Simulation summary

Within r2SCAN+rVV10, monoclinic BaLaGaS₄ [P2₁/m] is found to have a volume of 26 Å³ per atom.
Within DFT-r2SCAN, tetragonal LiP₇ [I4₁/acd] is found to have a volume of 21 Å³ per atom.
cubic Ca₅Pd₆Ge₆ [Im-3m] was studied in DFT-r2SCAN, where its volume equals 20 Å³ per atom. As measured, Ca5Pd6Ge6 (Im-3m) has a volume of 19.88 Å³/atom (293 K, diffraction).
monoclinic Y₅Rh₂O₁₂ [C2/m] was studied in DFT-r2SCAN, where its volume equals 13 Å³ per atom.
Within DFT-r2SCAN, orthorhombic Y₂Au₅Al₃ [Cmc2₁] is found to have a volume of 19 Å³ per atom.
Within DFT-r2SCAN, tetragonal La₅Ge₂Si [I4/mcm] is found to have a volume of 29 Å³ per atom.
Within DFT-r2SCAN, monoclinic Y₂C₂S [C2/c] is found to have a volume of 17 Å³ per atom.
Within DFT-r2SCAN, monoclinic La₃Ga₂Al₄ [C2/m] is found to have a volume of 25 Å³ per atom.
tetragonal Ba₂La₂Sb₂O [I4/mmm] was studied in r2SCAN+rVV10, where its volume equals 32 Å³ per atom.
Within DFT-r2SCAN, Sc11Pt4Al9 [Cmmm] is found to have a volume of 19 Å³ per atom.
Within DFT-r2SCAN, orthorhombic MgAu₄ [Imma] is found to have a volume of 18 Å³ per atom.
Sc12Pt6Bi [Im-3] was studied in DFT-r2SCAN, where its volume equals 21 Å³ per atom.
Y3Ag [P4/mmm] was studied in DFT-r2SCAN, where its volume equals 29 Å³ per atom.
Within r2SCAN+rVV10, monoclinic Rb₂PbCd₂Se₄ [C2/m] is found to have a volume of 31 Å³ per atom.
Ag3I2Cl [P3m1] was studied in r2SCAN+rVV10, where its volume equals 32 Å³ per atom.
Within r2SCAN+U, tetragonal Li₂CdNpF₈ [I-4] is found to have a volume of 12 Å³ per atom.